Ba3 F4 I4 Sr1, nanosheet by DFT (PBEsol) (remark: doubtful) → mean nearest-neighbour (NN) distance of barium for a coordination number of 4 2.638 Å
ZrTi3O8 in Pm, neutral Ti vacancy (site 2 of 3), 24-atom cell by PBEsol+U (remark: doubtful: differences from other cells or methods may come from unequal k-meshes, smearings or other settings) → largest atomic spin magnetic moment 0.847 μ_B
monoclinic Ge1 Pt2 Si1 in P2_1/c, no. 14 by PET-OMAD-S (machine-learned potential) → isotropic shear modulus μ (Hill approximation) 58.41 GPa, VRH-averaged elastic modulus E 157.5 GPa, VRH Poisson's ratio 0.348, polycrystalline longitudinal sound velocity 4.367 km s⁻¹, transverse acoustic velocity vT in polycrystalline form 2.109 km s⁻¹, θD from elastic constants 282.9 K
tetragonal silicon(IV) oxide in I4_1/amd, no. 141, (100) facet, 5.3 Å film by HSE06@PBE → CBM depth below vacuum 2.3 eV [lab value: SiO2 (amorphous): electron affinity = 0.9 eV (300 K, approximate)]
trigonal In3 Ni2 in P-3m1, no. 164, (10-10) facet, 7.5 Å film by DFT (r2SCAN) (remark: doubtful: it includes the strain energy of another functional's geometry) → surface energy per unit area 1.4 J/m2
hexagonal Nb1 P2 Ta1 in P-6m2, no. 187, Hf_Ta, 1 in 9 by DFT (LDA) → average DOS within approximately ±0.4 eV of the Fermi level 0.310 states/eV per atom
Ti3C2Si in P63/mmc, N substituting for C, 25% N by DFT (LDA) → average DOS within approximately ±0.4 eV of the Fermi level 0.352 states/eV per atom
delta-TiH2 in Fm-3m by optB88-vdW → cell volume per atom 7 Å³ per atom [lab value: volume = 7.25 Å³/atom (diffraction)]